Calculated properties

InCuO (Pma2) was studied in r²SCAN+rVV10, where its calculated VBM–CBM gap equals 0.00 eV.
vacancy-ordered double perovskite cesium tin(IV) iodide was studied in DFT-PBEsol (remark: without LO-TO splitting), where its top zone-centre optical mode equals 158 cm^-1.
Within DFT-PBE, rutile TiO2 (P42/mnm) (+1% uniaxial strain along [001]) is found to have a strain energy per atom of 1.156 meV per atom and an applied uniaxial stress (σ > 0 for tension) of 3.559 GPa.
Within PET-OMat-S (machine-learned potential), Al3Ga3Fe2 (P2/m, no. 10) (+0.5% (001) biaxial strain) is found to have a cell volume per atom of 16.0 Å³ per atom.
ZrSi4C5 (R3m) was studied in PET-OMat-S (machine-learned potential), where its formation energy from the elements equals -0.10 eV per atom.
CrInCN (P4/mmm, no. 123) (same cell size and shape as InTiCN) was studied in PW91, where its magnetic moment per atom equals 0.61 μB per atom.
Within SevenNet-0 (machine-learned potential), Ruddlesden–Popper Ta2SrLi2O7 (I4/mmm, no. 139) is found to have a formation energy from the elements of -2.84 eV per atom.
AlSc3N4 (C2/m, no. 12) (-1.6% (001) biaxial strain) was studied in DFT-HSE06, where its calculated smallest valence-to-conduction band gap at the same k-point equals 2.543 eV.
Within LDA (VWN), MnKH3 (Pm-3m, no. 221) is found to have a largest on-site spin moment of 3.609 μB.
Within PW91, Pd3Co3FeMn (Pmmm, no. 47) ([100], [001] shear strain component = +1.5%) is found to have a calculated VBM–CBM gap of 0.00 eV.
Within DFT-PBEsol, Sc4LuN5 (I4/m, no. 87) is found to have a cell volume per atom of 11.5 Å³ per atom.
Within DFT-PBE, Cu7InO4 (C2/m, no. 12) is found to have a hole conductivity effective mass (directional harmonic mean) of 1.405 m_0.
W3MoO12 (Cmmm) (+6.75% shear strain between [001] and [100]) was studied in PET-OMat-S (machine-learned potential), where its strain energy per atom equals 14.24 meV per atom and its shear component of the stress tensor equals 4.647 GPa.
Within DFT-PBE, hcp tantalum is found to have a D(E) averaged from about 0.2 eV below to about 0.2 eV above E_F of 1.293 states/eV per atom and an average band velocity magnitude at E_F of 4.886 10⁵ m/s.
KLaHfPbO6 (F-43m) was studied in DFT-r2SCAN (remark: doubtful: it includes the strain energy of another functional's geometry), where its formation energy from the elements equals -2.62 eV per atom.
Within DFT-PBE, TaTiBa2O6 (P4/mmm, no. 123) (+1.6% [001] uniaxial strain) is found to have a D(E) averaged from about 0.2 eV below to about 0.2 eV above E_F of 0.238 states/eV per atom.
As measured, MgFe2O4 (P4122) has a volume of 9.98 Å³/atom (diffraction). magnesium ferrite (Cmcm, no. 63) was studied in SevenNet-l3i5 (machine-learned potential), where its cell volume per atom equals 10.1 Å³ per atom.
MoCu5 (R-3c) (-1.5% biaxial strain in the (0001) plane) was studied in EAM (force field), where its cell volume per atom equals 12.5 Å³ per atom.
Within DFT-r2SCAN, Ga2CuInO4 (P-6m2, no. 187) is found to have a cell volume per atom of 11.8 Å³ per atom.
FeCr2CSn (P4/mmm, no. 123) was studied in MACE-MPA-0 (machine-learned potential) (remark: without LO-TO splitting), where its top zone-centre optical mode equals 563 cm^-1.
MgCd5S3Te3 (Pm) (+2.4% biaxial strain in the (001) plane) was studied in DFT-PBE, where its cell parameter a equals 7.786 Å, its cell length b equals 4.512 Å, its c-axis lattice parameter equals 10.54 Å, its density ρ equals 4.778 g/cm3, its mean distance to the closest neighbouring atom equals 2.639 Å and its shortest Mg–X distance (X in the first shell) equals 2.487 Å.
Ta2MoN3 (P-62m) was studied in MACE-MPA-0 (machine-learned potential), where its C11 equals 267.6 GPa, its C12 equals 391.9 GPa, its C13 equals 220.3 GPa, its C33 equals 410.6 GPa and its C44 equals 76.06 GPa.
Within rigid-ion Morse (force field), Zn2MgO3 (Cmc2_1, no. 36) (uniaxial [010] strain of +1.6%, laterally clamped) is found to have a strain energy per atom of 1.840 meV per atom and an applied uniaxial stress (σ > 0 for tension) of 3.112 GPa.
rock-salt silver chloride (+3% [001] uniaxial strain) was studied in PET-MAD-S 1.6 (machine-learned potential), where its strain energy per atom equals 2.553 meV per atom and its applied uniaxial stress (σ > 0 for tension) equals 1.192 GPa.
Within PBE+D3(BJ), a sheet of MgCdCl4 (+2% uniaxial strain in its plane, at right angles to a shortest lattice vector, other dimensions held) is found to have a conduction band minimum below the vacuum level of 3.54 eV.
AlGaScN3 (Cmcm, no. 63) was studied in DFT-PBE, where its hole conductivity effective mass (directional harmonic mean) equals 0.499 m_0 and its energy relative to the ordered I4mm structure equals 16.41 meV per atom.
In experiments on PtBi (P63/mmc), the volume is 22.13 Å³/atom (diffraction). NiAs-type platinum monobismuthide was studied in DFT (LDA), where its cell volume per atom equals 22.2 Å³ per atom.
Within DFT-PBEsol, ScSbGe2Te2 (P4mm, no. 99) (-1% (001) biaxial strain) (remark: doubtful) is found to have a D(E) averaged from about 0.2 eV below to about 0.2 eV above E_F of 0.472 states/eV per atom.
Within DFT-PBEsol, VPt2Si (P2_1/m, no. 11) is found to have a D(E) averaged from about 0.2 eV below to about 0.2 eV above E_F of 0.728 states/eV per atom.
Within rigid-ion Morse (force field), SnMg2SiO6 (R3, no. 146) (-1.5% (0001) biaxial strain) is found to have a cell volume per atom of 10.1 Å³ per atom.
TaScSr2O6 (R-3, no. 148) was studied in PBE0, where its calculated VBM–CBM gap equals 5.84 eV.
lead hafnate (I4/m, no. 87) was studied in mBJ, where its effective mass of electrons equals 0.47 m_0.